{"compound": "CuSe2", "space_group": "Pa-3", "method": "DFT-r2SCAN", "volume [Å³ per atom]": 19.2, "experiment": "CuSe2 (Pnnm): volume = 20.40 Å³/atom (diffraction)"}
{"compound": "LiPd2CuH", "space_group": "P4/mmm", "method": "PBEsol with the coupling to phonons", "Sommerfeld coefficient γ [mJ/(mol K²)]": 4.33}
{"compound": "Zn2Li3NaCl8", "space_group": "R-3m, rhombohedral", "method": "r2SCAN+rVV10", "formation energy [eV per atom]": -1.82}
{"compound": "MoTa3C4", "space_group": "Pm-3m, cubic", "method": "DFT-r2SCAN", "net magnetic moment [μB per atom]": 0.00}
{"compound": "AlOI", "space_group": "Pmmn", "method": "derived from perturbation theory for the dielectric response (r2SCAN)", "birefringence within the layers": 0.299}
{"compound": "MoVTiB2", "space_group": "Pmc21, orthorhombic", "method": "DFT-r2SCAN", "resistivity at 300 K [μΩ cm]": 10.6}
{"compound": "MnPbLi2F6", "space_group": "R3, rhombohedral", "method": "r2SCAN+U, at 0 K, by one route", "spontaneous polarisation [μC/cm²]": 47.0}
{"compound": "ZnCuGeSi2As5", "space_group": "P1, triclinic", "method": "a calculation of effective masses (r2SCAN on HSE06's structure, without spin-orbit coupling)", "density-of-states mass of the electrons [mₑ]": 0.49, "electron mass in the heaviest direction [mₑ]": 1.15, "electrons' distance to the next band at their edge [eV]": 1.25, "density-of-states mass of the holes [mₑ]": 0.45, "hole mass in the heaviest direction [mₑ]": 1.82, "holes' distance to the next band at their edge [eV]": 0.20}
{"compound": "Ta4NiTe4", "space_group": "P4/mcc, tetragonal", "method": "r2SCAN+rVV10", "remark": "the magnetic order is undecided", "largest atomic moment [μB]": 0.09, "magnetisation [T]": 0.01, "size of the spin polarisation at Fermi level [%]": 2, "lead of parallel spins over the best other order [meV per magnetic atom]": 2}
{"compound": "InTi4N3", "space_group": "P63/mmc", "method": "PBEsol, from the Fermi surface", "mean plasma frequency [eV]": 1.74}
{"compound": "CsTl3I4", "space_group": "Pm-3m", "method": "G0W0 from r2SCAN (with r2SCAN's spin-orbit coupling added)", "calculated least direct gap by G0W0 with spin-orbit coupling [eV]": 3.38, "calculated excess of the least direct gap over the band gap by G0W0 with spin-orbit coupling [eV]": 0.00}
{"compound": "α-BaZrP2O8", "method": "DFT-r2SCAN", "volume [Å³ per atom]": 15.0}